Simulation summary

Task: estimate the DFT (PBE) result for tetragonal ferrous telluride (P4/nmm, No. 129).
Answer: spin moment per Fe atom 2.37 μB
Experimentally, it has an ordered moment of 2 μB (for Fe, approximate value, slight excess Fe, neutron diffraction).

Task: estimate the diffusion Monte Carlo result for cubic calcium zirconium trioxide (structure from r2SCAN relaxation).
Answer: cohesive energy 6.67 eV/atom

Q: What does r²SCAN with spin-orbit coupling give for PbFCl-type bismuth(III) oxybromide (structure relaxed with r2SCAN+rVV10)?
A: The computed electronic band gap is 2.21 eV.
In experiments on BiOBr (P4/nmm), the band gap is 2.8 eV.

Task: estimate the AM05 result for Mn2Al3Si3O11(OH)3 (P21/m) (remark: in its own antiferromagnetic order).
Answer: total magnetic moment per atom 0.00 μB per atom

Q: What does r²SCAN+D4 give for rock salt magnesium monosulfide?
A: The isotropic shear modulus is 59.4 GPa, the isotropic Young's modulus is 143 GPa, the polycrystalline Poisson's ratio ν is 0.207, the single-crystal elastic constant C11 is 158 GPa, the single-crystal elastic constant C12 is 43.7 GPa and the single-crystal elastic constant C13 is 43.7 GPa.

Task: estimate the vdW-DF2 result for rubidium hexafluorozirconate (P-3m1, No. 164) (remark: without LO-TO splitting).
Answer: highest-frequency Γ mode without LO–TO splitting 543 1/cm

Q: What does rVV10 give for alpha-beryllium monoxide?
A: The sound velocity, longitudinal is 11.9 km s⁻¹, the speed of sound (shear) is 7.28 km s⁻¹ and the Θ_D is 1245 K.
Experiment gives it a longitudinal speed of sound of 12.4 km/s, a transverse speed of sound of 7.41 km/s (298 K) and a Debye temperature of 1173 K (approximate).

Task: estimate the HSE06+D3 result for iron(III) selenite (P6_3/m, No. 176) (remark: D3 may have made this false).
Answer: spin moment per Fe atom 3.98 μB

Q: What does HISS give for Eu1 Li1 P1 Se4 (Ama2, No. 40) (structure relaxed with r2SCAN+rVV10)?
A: The computed E_g^dir is 1.94 eV.
Experimentally, it has a band gap of 2.0 eV.

Task: estimate the BLYP result for La2O2(SO4) (C2/c).
Answer: average volume per atom 14.6 Å³/atom

Q: What does r²SCAN, at 300 K with vibrations give for elemental tantalum (Im-3m, No. 229)?
A: The average volume per atom is 18.2 Å³/atom.
Experimentally, Ta (Im-3m) has a volume of 18.06 Å³/atom (diffraction).

Task: estimate the revPBE+D3 result for B1 Fe14 Y2 (P4_2/mnm, No. 136).
Answer: average volume per atom 12.9 Å³/atom
Experimentally, B1 Fe14 Y2 (P42/mnm) has a volume of 13.54 Å³/atom (diffraction).